BaLaPt₂ in P2₁/m; r2SCAN meta-GGA; cell volume per atom 28 Å³/atom
ZrNiP in Pnma; r2SCAN meta-GGA; magnetic moment per atom 0.0 μ_B/atom
Si₃OCl₄ in P2₁/m; r2SCAN+D4; crystal density 1.91 g cm⁻³; energy above the lowest-energy combination of other phases 146 meV/atom
beta-divanadium pentoxide; r2SCAN+rVV10; crystal density 3.87 g cm⁻³; atomization energy per atom 5.94 eV/atom [observed: V2O5 (Pmmn): cohesive energy 5.6292 eV per atom (0 K); V2O5 (rhombic, Pmmn): density 3.357 g/cm³ (291 K)]
Y₂GeTe₇ in Cmmm; r2SCAN+D4, from the optical spectrum; ωp,intra 5.27 eV
γ′-gallium monoselenide; HSE06 hybrid DFT; magnetic moment per atom 0.0 μ_B/atom
LaPd₂Al₃ in P6/mmm; r2SCAN meta-GGA; cell volume per atom 19 Å³/atom [observed: volume 18.51 Å³/atom (diffraction)]
Sb₂O₂(SO₄) in C2; G0W0 with the Bethe-Salpeter equation (from r2SCAN) (remark: estimated for the indirect exciton, with the direct one at 5.55 eV); calculated optical bandgap at the G0W0/BSE level 5.15 eV
Ru2GaAl2 in I4/mmm, wavelength: 633, thickness: 10; r2SCAN meta-GGA; smallest principal plasma frequency ħω_p 2.43 eV; plasma frequency anisotropy ωp,mid/ωp,max along the principal axes 1; photon-energy span of the optically clear window above the lowest-lying plasmon mode 0.00 eV; reflectance (633 nm) 43 %; negative of the ratio of the real to the imaginary part of the permittivity at 633 nm 0.00; CIELAB lightness 71
rorisite (calcium chlorofluoride) in P4/nmm; r2SCAN, of the electrons alone, at long wavelengths; refractive index 1.700; birefringence δ 0.029 [observed: refractive index 1.668 (at 589 nm, in the basal plane)]
LiAgPdCl6 in P312; HSE06 hybrid DFT; calculated minimum direct band gap 1.01 eV
In₂TeSe₂ in R3m; r2SCAN+rVV10; cell volume per atom 30 Å³/atom
chalcopyrite ZnGeP2 in I-42d; r2SCAN+rVV10; calculated band gap Eg 1.4 eV [observed: band gap 2.2 eV]
Rb₂AuP in Cmcm; HSE06 with spin-orbit coupling; calculated band gap Eg 1.4 eV
L11 PdAg in R3̄m; linear response in PBEsol; electron-phonon coupling parameter λel-ph 0.13
ScHI₂ in Immm; r2SCAN+rVV10; formation energy -1.0 eV/atom
CsHgSiTe3 in C2/m; DFT (PBEsol); formation energy -0.4 eV/atom
Zr₆CoIn₂ in P6̄2m; r2SCAN meta-GGA; maximum magnetic moment on an individual atom 0.14 μB; magnetization 0.10 T; magnitude of the spin polarization at the Fermi level 7 %; E(lowest non-FM order) − E(FM) 6.2 meV per magnetic atom
Mg5TlGa2 in I4/mcm; r2SCAN meta-GGA; crystal density 4.54 g cm⁻³; energy above the lowest-energy combination of other phases 23 meV/atom; atomization energy per atom 2.15 eV/atom; N(EF) 0.37 per eV per atom
HgPO₃Br in P2₁; r2SCAN+rVV10; magnetic moment per atom 0.0 μ_B/atom
Y5NiPb3 in P63/mcm; DFT (PBEsol); average linear CTE at 300 K from full quasi-harmonic PBEsol calculations 12.6 ppm/K; fraction of the positive thermal expansion canceled by negative-Grüneisen modes at 300 K (PBEsol) 0.0 %
PdHg in P4/nmm; r2SCAN meta-GGA; cell volume per atom 18 Å³/atom [observed: PdHg (P4/mmm): volume 16.91 Å³/atom (diffraction)]
Sn2(BO3)Br in P321; the Bethe-Salpeter equation (on r2SCAN's bands); BSE binding energy of the lowest singlet exciton 0.371 eV; energy offset ΔE of the lowest optically bright exciton from the lowest singlet state 0.000 meV; total oscillator strength per unit volume of the lowest-energy bright exciton 3.18 per nm³; f_osc (first bright exciton, optimal polarization) 4.8 per nm³; singlet–triplet energy gap ΔEST 299.6 meV
La2YbSi2Te2 in P-3m1; r2SCAN meta-GGA; crystal density 6.47 g cm⁻³; atomization energy per atom 4.77 eV/atom; N(EF) 0.685 per eV per atom
CdSiTeO6 in P312; HSE06 hybrid DFT; cell volume per atom 11 Å³/atom
NaSrPtH₆ in F4̄3m; DFT (PBEsol); cell volume per atom 11 Å³/atom
Ga₂I₃ in R3̄; r2SCAN+rVV10; cell volume per atom 37 Å³/atom [observed: Ga2I3 (P21/c): volume 37.40 Å³/atom (diffraction)]
tetragonal germanium monophosphide; DFT (PBEsol); ωln 21.3 meV; λep⟨(ħω)²⟩ 218 meV²
Na₃Li₅Si₂O₈ in I4₁; r2SCAN meta-GGA; magnetic moment per atom 0.0 μ_B/atom
LiNbO3-type zinc metatitanate in R3c; r2SCAN meta-GGA; bulk modulus B0 195 GPa
LuZnAsO in R3̄m, temperature: 300; Boltzmann equation in PET-MAD (on a structure that the potential relaxed and DFT didn't); phonon MFP at 50% of cumulative κL at 300 K from the Boltzmann transport equation with an MLIP 21.3 nm
stannite Cu₂HgGeS₄; r2SCAN meta-GGA; total (electronic + ionic) dielectric constant 15